orthorhombic FeSeO4 (space group Cmcm, orthorhombic) | HSE06 | net moment: 0.00 μB per atom
tetragonal SrMo2O4 (space group I4_1/amd, tetragonal) | r²SCAN+U | density: 5.64 g/cm³ | energy above competing phases: 46 meV/atom
orthorhombic Ba(OCN)I (space group Pnma, orthorhombic) | diffusion Monte Carlo on cohesion (with LDA's fixed nodes) | cohesive energy by diffusion Monte Carlo: 5.27 eV per atom
rhombohedral As2Te3 | HSE06 | calculated band gap: 0.53 eV [lab value: As2Te3 (amorphous): optical gap 0.82 eV (298 K, Tauc extrapolation, optical absorption)]
cubic Li6O(AsO4)Br (space group F-43m, cubic), (331) slab | r2SCAN | surface energy: 0.67 J/m²
hexagonal Ti3Nb2Ge3 (space group P6_3/mcm, hexagonal) | r2SCAN | bulk modulus: 149 GPa
Bi2MnTe4 (space group R-3m), double counting: following, bands: pbesol, kelvin: 600 | PBEsol+DMFT at 600 K with no U on the anions, paramagnetic | paramagnet's gap by DMFT: 0.73 eV | paramagnet's largest lasting local moment along one axis by DMFT: 4.74 μB | largest instantaneous local moment along one axis by DMFT: 4.77 μB [lab value: Bi2MnTe4 (R-3m): band gap 0.17 eV (single crystal, 30 K, infrared interband onset)]
rhombohedral NiGeO3 (space group R-3, rhombohedral) | r2SCAN | largest atomic moment: 1.65 μB | magnetisation: 0.00 T | lead of parallel spins over the best other order: -4 meV per magnetic atom
triclinic C7H2N2S2F3 (space group P-1, triclinic), (100) slab | r²SCAN+rVV10 | surface energy: 0.14 J/m²
antipovite (Cu5O2(PO4)2) | r²SCAN+U | energy of formation: -1.54 eV per atom
monoclinic Hf3ZrN (space group Pm, monoclinic) | r2SCAN | volume: 18.7 Å³ per atom
CsCl-type TiCo | r2SCAN | density: 6.65 g/cm³ | energy above competing phases: -78 meV/atom | cohesive energy: 5.11 eV/atom | states at Fermi level: 0.58 per eV per atom
InAlO2 (space group R-3m) | r2SCAN | net moment: 0.00 μB per atom
rhombohedral CaVO2 (space group R-3m, rhombohedral) | r²SCANh | calculated least direct gap: 3.04 eV | density: 4.44 g/cm³
CaZn2Sb2 (space group P-3m1) | HSE06 with spin-orbit coupling | calculated band gap: 0.26 eV [lab value: band gap 0.26 eV (polycrystal, thermal gap from the Seebeck maximum)]
tetragonal In2TeS4 (space group I-4, tetragonal) | r²SCAN+rVV10 | mass that the first step takes up as O2: 39.5 %
orthorhombic AuInSe2 (space group Fdd2, orthorhombic) | HSE06 | net moment: 0.00 μB per atom
orthorhombic CeFe3B2 (space group Cmmm, orthorhombic) | r2SCAN | magnetisation μ0M in r2SCAN: 0.46 T | self-consistent anisotropy field in r2SCAN: 2.7 T | self-consistent bound on the energy product in r2SCAN: 43 kJ/m³ | self-consistent magnetic hardness κ in r2SCAN: 1.70
W3CrB3 (space group Cmcm) | r2SCAN | shear modulus: 199 GPa | Young's modulus: 501 GPa
rhombohedral GeAs (space group R3m, rhombohedral) | HSE06 | calculated least direct gap: 1.16 eV [lab value: GeAs (monoclinic layered, C2/m): band gap 0.8 eV (single crystal, 77 K, scanning tunnelling spectroscopy)]
Li2PtIn8 (space group P4/mmm) | r2SCAN | density: 7.50 g/cm³ | energy above competing phases: 16 meV/atom | cohesive energy: 2.85 eV/atom | states at Fermi level: 0.30 per eV per atom
L12-ordered CoNi3, double counting: fixed, bands: pbesol, kelvin: 600 | PBEsol+DMFT at 600 K with a fixed double counting, paramagnetic | paramagnet's gap by DMFT: 0.0 eV | mass enhancement by DMFT: 2.57 | electronic heat capacity coefficient γ by DMFT, per formula unit: 91.8 mJ/(mol K²) | paramagnet's largest lasting local moment along one axis by DMFT: 1.33 μB | largest instantaneous local moment along one axis by DMFT: 1.77 μB
orthorhombic CoGaSn (space group Pnma, orthorhombic) | PBEsol+DMFT at 600 K with a fixed double counting, paramagnetic | paramagnet's gap by DMFT: 0.0 eV | mass enhancement by DMFT: 1.33 | electronic heat capacity coefficient γ by DMFT, per formula unit: 6.7 mJ/(mol K²) | largest instantaneous local moment along one axis by DMFT: 1.37 μB | paramagnet's largest lasting local moment along one axis by DMFT: 0.16 μB
orthorhombic Ba5Mn5O14 (space group Ama2, orthorhombic) | HSE06 | calculated least direct gap: 2.96 eV